Calculated properties

* monoclinic SrV$_{3}$O$_{8}$ in No. 12: r²SCAN+SOC calculated band gap 0.00 eV
* cubic ScTaRuFe in No. 216, point defect W$_{Ta}$, site fraction 1/8: PET-OMat-S (machine-learned potential) substitution energy 1.00 eV
* monoclinic CaLaAgSe$_{3}$ in No. 11, point defect Va$_{Se}^{0}$ (next to 1 Ag), simulation box of 24 atoms: DFT (r2SCAN) calculated widest gap near the Fermi level 0.979 eV, calculated gap between filled and empty levels 0.979 eV
* L12 Fe$_{3}$Ga: DFT-PBEsol density of states within about 0.4 eV of the Fermi level 0.685 states/eV per atom, spin polarisation near the Fermi level -13.03 %, largest spin moment on one atom 2.342 μB [experiment: Fe3Ga (Fm-3m): ordered moment 1.7 μB (for Fe)]
* rhombohedral Sc$_{4}$AgIn$_{2}$Ga in No. 166: WC (remark: doubtful: it includes the strain energy of another functional's geometry) formation energy -0.47 eV/atom
* cubic ScPdCuSn in No. 216, (110) face, 9.1 Å slab: BLYP density of states within about 0.2 eV of the Fermi level 0.511 states/eV per atom
* monoclinic ZrSe$_{2}$Br$_{2}$ in No. 12, point defect Va$_{Se}^{0}$ (site 2 of 2), simulation box of 30 atoms: evGW@r²SCAN calculated widest gap near the Fermi level 2.913 eV, calculated gap between filled and empty levels 2.913 eV
* tetragonal CaTi$_{2}$Ir$_{2}$ in No. 139, (100) face, 8.4 Å slab: DFT-PBEsol work function 3.63 eV
* triclinic Ag$_{2}$Al$_{2}$S$_{2}$TeSe in No. 1: DFT (r2SCAN) calculated band gap 1.95 eV
* In3Ga2Al3N8 in Cmm2, neutral Al-on-Ga antisite (site 1 of 2), 32-atom cell: hybrid DFT (HSE06) calculated widest gap near the Fermi level 2.302 eV, calculated gap between filled and empty levels 2.302 eV
* HgZnSSe in Cm: vdW-DF-C09 (remark: doubtful: the gap is so narrow that the bands may be inverted) hole mass (harmonic mean over directions) 0.103 m_e
* hexagonal BaCaNi$_{4}$Ge$_{2}$ in No. 187, (11$\bar{2}$0) face, 10.2 Å slab: hybrid DFT (HSE06) (remark: doubtful: it includes the strain energy of another functional's geometry) surface energy 1.12 J/m2
* tetragonal CuHg$_{2}$GaTe$_{4}$ in No. 82, point defect Zn$_{Cu}$, site fraction 1/5: SOGGA (remark: doubtful) substitution energy -0.15 eV
* tetragonal Ba$_{3}$SrMg$_{4}$ in No. 123, point defect H$_{i}^{0}$, simulation box of 32 atoms: WC density of states within about 0.4 eV of the Fermi level 0.848 states/eV per atom
* trigonal CaMgTe$_{2}$O$_{8}$ in No. 164: DFT-PBEsol volume 15.4 Å³/atom
* cubic ZrAgZn$_{2}$ in No. 225: r²SCAN+SOC density of states within about 0.4 eV of the Fermi level 0.401 states/eV per atom